Simulation summary

## TaNbCo3Ag (space group R3m), on the lattice of TaNbCo3Cu
HSE06 results
lowest optical phonon frequency at Γ (imaginary shown as negative): -95.89 cm⁻¹

## orthorhombic RhV (space group Cmmm), +0.8% uniaxial strain along [001]
SevenNet-l3i5 (machine-learned potential) results
lowest optical phonon frequency at Γ (imaginary shown as negative): 79.94 cm⁻¹

## cubic NbAlBa₂O₆ (space group Fm-3m)
HSE06 results
lowest optical phonon frequency at Γ (imaginary shown as negative): 137.9 cm⁻¹

## HgTe (space group F-43m), -1.2% biaxial strain in the (001) plane
GGA-PBEsol results
lowest optical phonon frequency at Γ (imaginary shown as negative): 110.5 cm⁻¹
average κL at 300 K: 2.176 W m⁻¹ K⁻¹
in-plane (⊥ c) lattice thermal conductivity at 300 K: 2.140 W m⁻¹ K⁻¹
lattice thermal conductivity in the c direction at 300 K: 2.248 W m⁻¹ K⁻¹
mean phonon thermal conductivity κph at 300 K, excluding phonon-isotope scattering: 2.187 W m⁻¹ K⁻¹
experiment: unstrained HgTe (F-43m): thermal conductivity 0.02 W/(cm K), thermal conductivity 2.5 W/(m K) (300 K)

## hexagonal CoRuTa (space group P6₃/mmc), at 3 GPa
SG4 results
lowest optical phonon frequency at Γ (imaginary shown as negative): 90.84 cm⁻¹

## orthorhombic Hg₃S₂Se (space group Cmc2₁)
GGA-PBEsol results
lowest optical phonon frequency at Γ (imaginary shown as negative): 22.55 cm⁻¹
average κL at 300 K: 0.963 W m⁻¹ K⁻¹
mean phonon thermal conductivity κph at 300 K, excluding phonon-isotope scattering: 0.965 W m⁻¹ K⁻¹

## CaZnSi2N4 (space group I-4)
r²SCAN results
lowest optical phonon frequency at Γ (imaginary shown as negative): 172.9 cm⁻¹
mean high-frequency relative permittivity: 4.949
orientationally averaged refractive index in the long-wavelength limit: 2.225
refractive index difference ne − no: -0.051

## cubic Pt₇Sc (space group Fm-3m)
GGA-PBEsol results
lowest optical phonon frequency at Γ (imaginary shown as negative): 84.88 cm⁻¹
λ: 0.339
electron mean free path λ (300 K): 6.453 nm